First-principles data

| Crystal | Space group | System | Theory | Volume [A^3/atom] | measured |
|---|---|---|---|---|---|
| AuIn2 | Fm-3m | - | MACE-MPA-0 (machine-learned potential) | 25.0 | volume = 22.91 Å³/atom (diffraction) |
| K2SeBr6 | Fm-3m | at 3 GPa | MACE-MPA-0 (machine-learned potential) | 30.0 | K2SeBr6 (Fm-3m) at ambient pressure: volume = 30.91 Å³/atom (diffraction) |
| CoNiSi₄ | No. 123 | [001] axis strained uniaxially by +1.5% | AM05 | 12.6 | - |
| barium monogermanide | No. 63 | - | PBEsol | 31.7 | volume = 32.45 Å³/atom (diffraction) |
| Hf₂S₆V | No. 164 | - | PBE+D3(BJ) | 19.8 | - |
| Fe₃O₅ | No. 38 | - | PBE | 11.0 | - |
| ordered Ti₀.₅Zr₀.₅Te₂ | No. 10 | [010] axis strained uniaxially by +1.2% | rev-vdW-DF2 | 28.3 | - |
| CdZn3SeSTe2 | Cm | - | r2SCAN+SOC | 26.2 | - |
| ordered Sn₀.₅Ge₀.₁₂₅Si₀.₃₇₅ | No. 6 | - | PET-OMAD-S (machine-learned potential) | 27.1 | - |
| As₂Ga₃P | No. 25 | +1% (100) biaxial strain | PET-OMat-S (machine-learned potential) | 23.1 | - |
| trinickel disulphide | No. 155 | -3% (0001) biaxial strain | PBE | 13.0 | unstrained Ni3S2 (R32): volume = 13.50 Å³/atom (diffraction) |
| C₃PbSi₃Sn | No. 156 | +1.6% (0001) biaxial strain | r2SCAN+rVV10 | 15.5 | - |